First-principles data

## CsRbTe2 in Pmc21
hybrid DFT (HSE06) results
a-axis lattice constant: 4.989 Å
lattice parameter b: 6.198 Å
c lattice constant: 11.45 Å
ρ: 4.444 g/cm^3
mean NN distance: 3.278 Å
minimum first-shell distance around Rb: 3.696 Å

## MoPt2-type VPt2 in Immm, +2% biaxial strain in the (001) plane
DFT (r2SCAN) results
a-axis lattice constant: 2.774 Å
lattice parameter b: 3.871 Å
c lattice constant: 8.233 Å
ρ: 16.57 g/cm^3
mean NN distance: 2.696 Å
minimum first-shell distance around Pt: 2.677 Å
measured: VPt2 (Immm): a = 2.724 Å (X-ray powder diffraction, on the paper's own axes)

## double perovskite MoMgBa2O6
hybrid DFT (HSE06) results
a-axis lattice constant: 8.075 Å
ρ: 6.193 g/cm^3
mean NN distance: 2.124 Å
measured: a = 8.084 Å

## In4ScN5 in I4/m, tetragonal
hybrid DFT (HSE06) results
a-axis lattice constant: 7.281 Å
c lattice constant: 4.629 Å
ρ: 7.772 g/cm^3
mean NN distance: 2.284 Å

## SnNi3 in I4/mmm, tetragonal
DFT (r2SCAN) results
a-axis lattice constant: 3.774 Å
c lattice constant: 7.056 Å
ρ: 9.741 g/cm^3
mean NN distance: 2.583 Å
minimum first-shell distance around Sn: 2.583 Å
largest Sn–ligand distance in the first coordination shell: 2.669 Å

## Pt3Se4TeS in Cm, monoclinic
r²SCAN+rVV10 results
a-axis lattice constant: 6.507 Å
lattice parameter b: 11.28 Å
c lattice constant: 5.229 Å
ρ: 9.183 g/cm^3
mean NN distance: 2.495 Å
angle between the a and c axes of the conventional cell: 90.60 deg

## SnCdPb2Te4 in P2/m, monoclinic
DFT (r2SCAN) results
a-axis lattice constant: 7.777 Å
lattice parameter b: 4.509 Å
c lattice constant: 7.842 Å
ρ: 7.403 g/cm^3
mean NN distance: 3.143 Å
angle between the a and c axes of the conventional cell: 109.5 deg

## Cu2PdCoN in P4/mmm, tetragonal, (001) biaxial strain, ε = -3%
DFT (r2SCAN) results
a-axis lattice constant: 3.795 Å
c lattice constant: 3.805 Å
ρ: 9.285 g/cm^3
mean NN distance: 2.056 Å
minimum first-shell distance around N: 1.898 Å
largest N–ligand distance in the first coordination shell: 1.902 Å

## AlB4N5 in Imm2, +2% biaxial strain in the (001) plane
DFT (r2SCAN) results
a-axis lattice constant: 2.710 Å
lattice parameter b: 13.67 Å
c lattice constant: 3.722 Å
ρ: 3.378 g/cm^3
mean NN distance: 1.604 Å
minimum first-shell distance around B: 1.551 Å

## ZrHfS4 in P2/m, monoclinic, uniaxially strained by -3% along [010]
HSE06+D3 results
a-axis lattice constant: 6.335 Å
lattice parameter b: 3.530 Å
c lattice constant: 12.37 Å
ρ: 4.841 g/cm^3
mean NN distance: 2.526 Å
minimum first-shell distance around Zr: 2.535 Å

## Pt10SiGe in P-1, triclinic
DFT (r2SCAN) results
a-axis lattice constant: 4.877 Å
lattice parameter b: 5.506 Å
c lattice constant: 7.391 Å
ρ: 18.41 g/cm^3
mean NN distance: 2.447 Å

## CdHg5S4Te2 in P3m1, +3% uniaxial strain along [11-20]
DFT (r2SCAN) results
a-axis lattice constant: 4.320 Å
c lattice constant: 21.14 Å
ρ: 7.126 g/cm^3
mean NN distance: 2.626 Å
minimum first-shell distance around Hg: 2.552 Å
largest Hg–ligand distance in the first coordination shell: 2.855 Å